Calculations on a neutral In vacancy (site 1 of 3) in In3GaAl3P7 (Cm) (42-atom cell) with GGA-PBEsol (remark: doubtful) yield a calculated largest energy gap near the Fermi level of 0.473 eV. Calculations on SrSnS2 (Pmn2_1, orthorhombic) with DD-RSH-CAM yield a calculated largest energy gap near the Fermi level of 1.241 eV and a calculated energy gap between occupied and unoccupied states of 1.241 eV. Calculations on Al at the Cd position in CsCdBiBr6 (P312, trigonal) (1 in 6) with HSE yield a calculated largest energy gap near the Fermi level of 3.356 eV, a total spin moment per cell of 1 Bohr magnetons and a largest single-site spin moment (m_max) of 0.142 Bohr magnetons. With r²SCAN, we obtain for a neutral Cs vacancy (6-fold site) in Cs4Fe2O5 (C2/c) (44-atom cell) (remark: not the ground state) a calculated largest energy gap near the Fermi level of 0.960 eV and a calculated energy gap between occupied and unoccupied states of 0.000 eV. With r2SCANh, we obtain for BaGa4O7 (Pmn2_1, orthorhombic) a calculated largest energy gap near the Fermi level of 4.422 eV and a calculated energy gap between occupied and unoccupied states of 4.422 eV. With HSE12, we obtain for Pb substituting for Sn (next to 4 Si) in Sn3Ge3Si2 (Pmm2) (1 in 12) a calculated largest energy gap near the Fermi level of 0.352 eV and a calculated energy gap between occupied and unoccupied states of 0.352 eV. Calculations on a neutral O vacancy (site 2 of 2) in HCrO2 (Cc) (32-atom cell) with MS-PBEl yield a calculated largest energy gap near the Fermi level of 1.285 eV and a calculated energy gap between occupied and unoccupied states of 1.285 eV. In the lab, HCrO2 (phase not stated) shows an optical gap of 3.0 eV (n-type inner layer of passive film on Cr, pH 8.5 buffer, photocurrent spectroscopy). With HSE, we obtain for CrAsTe (P2_13, cubic) a calculated largest energy gap near the Fermi level of 1.019 eV, a calculated energy gap between occupied and unoccupied states of 1.019 eV and a largest single-site spin moment (m_max) of 3.262 Bohr magnetons. With HSE, we obtain for MgCd6SeTe6 (R3m, rhombohedral) a calculated largest energy gap near the Fermi level of 1.571 eV and a calculated energy gap between occupied and unoccupied states of 1.571 eV. Calculations on WMoS3Se (Pmc2_1, orthorhombic) with GFN1-xTB (tight binding) (remark: doubtful: it relaxed to a cell whose proportions differ from the given one's by over 8%) yield a calculated largest energy gap near the Fermi level of 1.496 eV and a calculated energy gap between occupied and unoccupied states of 1.496 eV. With GFN1-xTB (tight binding), we obtain for a neutral Cu vacancy in Ag3CuI4 (I-42m, tetragonal) (32-atom cell) a calculated largest energy gap near the Fermi level of 2.829 eV and a calculated energy gap between occupied and unoccupied states of 0.000 eV. With optB88-vdW, we obtain for W3MoSe5Te3 (P1) a calculated largest energy gap near the Fermi level of 0.910 eV and a calculated energy gap between occupied and unoccupied states of 0.910 eV. Calculations on TiS3 (P2_1/m, monoclinic) with HSE yield a calculated largest energy gap near the Fermi level of 1.092 eV and a calculated energy gap between occupied and unoccupied states of 1.092 eV. Experiment gives it a band gap of 1.0 eV. With HSE, we obtain for Si3Ge2Sn (Pm, monoclinic) a calculated largest energy gap near the Fermi level of 0.629 eV and a calculated energy gap between occupied and unoccupied states of 0.629 eV. Calculations on S substituting for O (6-fold site) in Li3SbO4 (P2/c) (6.25% S) with DD-r2SCANH yield a calculated largest energy gap near the Fermi level of 4.853 eV and a calculated energy gap between occupied and unoccupied states of 4.853 eV. With HSE, we obtain for a neutral Sr vacancy (site 2 of 2) in Sr5Cu2O8 (I4/mmm, tetragonal) (45-atom cell) a calculated largest energy gap near the Fermi level of 1.278 eV, a calculated energy gap between occupied and unoccupied states of 0.411 eV, a total spin moment per cell of 2 Bohr magnetons and a largest single-site spin moment (m_max) of 0.370 Bohr magnetons. Calculations on ε-In2S3 with evGW0@r2SCAN yield a calculated largest energy gap near the Fermi level of 1.458 eV and a calculated energy gap between occupied and unoccupied states of 1.458 eV. In experiments on In2S3 (I41/amd), the band gap is 1.96 eV. Calculations on Li at the B position (site 2 of 4) in beta-B3Si (1 in 48) with HSE (remark: doubtful: the cell isn't fully relaxed) yield a calculated largest energy gap near the Fermi level of 0.325 eV and a calculated energy gap between occupied and unoccupied states of 0.115 eV. In experiments on undoped B3Si (Imma), the band gap is 2.0 eV (diffuse reflectance). With HSE, we obtain for Sr substituting for Zr in c-Zr3N4 (I-43d) (1 in 12) a calculated largest energy gap near the Fermi level of 1.043 eV and a calculated energy gap between occupied and unoccupied states of 0.000 eV. Measurements on undoped Zr3N4 (cubic Th3P4 type, I-43d) find a band gap of 1.6 eV (direct; spectroscopy combined with theory, soft X-ray spectroscopy). With HSE, we obtain for Mn at the Y position in 2H-YCuO2 (1 in 8) a calculated largest energy gap near the Fermi level of 2.009 eV, a calculated energy gap between occupied and unoccupied states of 1.615 eV, a total spin moment per cell of 4 Bohr magnetons and a largest single-site spin moment (m_max) of 3.880 Bohr magnetons. In experiments on undoped YCuO2 (phase not stated), the optical gap is 3.5 eV. Calculations on a neutral S vacancy (next to 3 Sn) in Sn2PtS2Se4 (P3m1, trigonal) (36-atom cell) with r2SCAN+rVV10 yield a calculated largest energy gap near the Fermi level of 0.582 eV and a calculated energy gap between occupied and unoccupied states of 0.582 eV. Calculations on a neutral H interstitial in TaIrCoAl (R3m, rhombohedral) (32-atom cell) with HSE yield a calculated largest energy gap near the Fermi level of 0.710 eV, a calculated energy gap between occupied and unoccupied states of 0.102 eV, a total spin moment per cell of 1 Bohr magnetons and a largest single-site spin moment (m_max) of 1.811 Bohr magnetons. With HSE, we obtain for Ag at the Pb position (site 3 of 4) in Pb4Sn3S7 (C2, monoclinic) (1 in 8) a calculated largest energy gap near the Fermi level of 0.233 eV and a calculated energy gap between occupied and unoccupied states of 0.000 eV. Calculations on S at the I position in matlockite-type BaFI (P4/nmm, tetragonal) (12.5% S) with GGA-PBEsol yield a calculated largest energy gap near the Fermi level of 3.263 eV and a calculated energy gap between occupied and unoccupied states of 0.327 eV. With HSE, we obtain for Ag at the Cd position (site 2 of 3) in Cd3PI3 (Pm, monoclinic) (1 in 12) a calculated largest energy gap near the Fermi level of 1.301 eV, a calculated energy gap between occupied and unoccupied states of 0.850 eV, a total spin moment per cell of 1 Bohr magnetons and a largest single-site spin moment (m_max) of 0.411 Bohr magnetons. With r2SCAN+rVV10, we obtain for Ge at the Sn position (site 1 of 2) in SnS2 (R-3m, rhombohedral) (1 in 12) a calculated largest energy gap near the Fermi level of 1.377 eV and a calculated energy gap between occupied and unoccupied states of 1.377 eV. Measurements on undoped SnS2 (hexagonal, P-3m1) find a band gap of 2.22 eV (300 K). With PBEsol0, we obtain for a neutral Mo vacancy in Ni2Mo3O8 (P6_3mc, hexagonal) (26-atom cell) a calculated largest energy gap near the Fermi level of 2.411 eV, a calculated energy gap between occupied and unoccupied states of 2.411 eV, a total spin moment per cell of 8 Bohr magnetons and a largest single-site spin moment (m_max) of 1.738 Bohr magnetons. Experimentally, undoped Ni2Mo3O8 (polar hexagonal A2Mo3O8 (kamiokite type), P63mc) has a band gap of 1.7 eV (single crystal, optical transmittance). With rVV10, we obtain for Bi at the S position (next to 3 Mo) in WMoS4 (P-6m2, hexagonal) (1 in 16) a calculated largest energy gap near the Fermi level of 0.726 eV and a calculated energy gap between occupied and unoccupied states of 0.000 eV. As measured, undoped WMoS4 (alloy, P63/mmc) has a band gap of 1.4 eV (photoluminescence at ambient conditions). Calculations on a neutral S-on-Te antisite (site 1 of 4) in Pb5SnS2Te4 (Pm, monoclinic) (24-atom cell) with optB88-vdW yield a calculated largest energy gap near the Fermi level of 0.490 eV and a calculated energy gap between occupied and unoccupied states of 0.490 eV. With SCAN0, we obtain for Si at the P position in alpha-CuP2O4H4 (25% Si) (remark: doubtful) a calculated largest energy gap near the Fermi level of 3.205 eV. Calculations on Ga2BN3 (Imm2, orthorhombic) with r²SCAN yield a calculated largest energy gap near the Fermi level of 3.146 eV and a calculated energy gap between occupied and unoccupied states of 3.146 eV. With HSEsol, we obtain for CdZnGeO4 (I212121) a calculated largest energy gap near the Fermi level of 3.168 eV and a calculated energy gap between occupied and unoccupied states of 3.168 eV.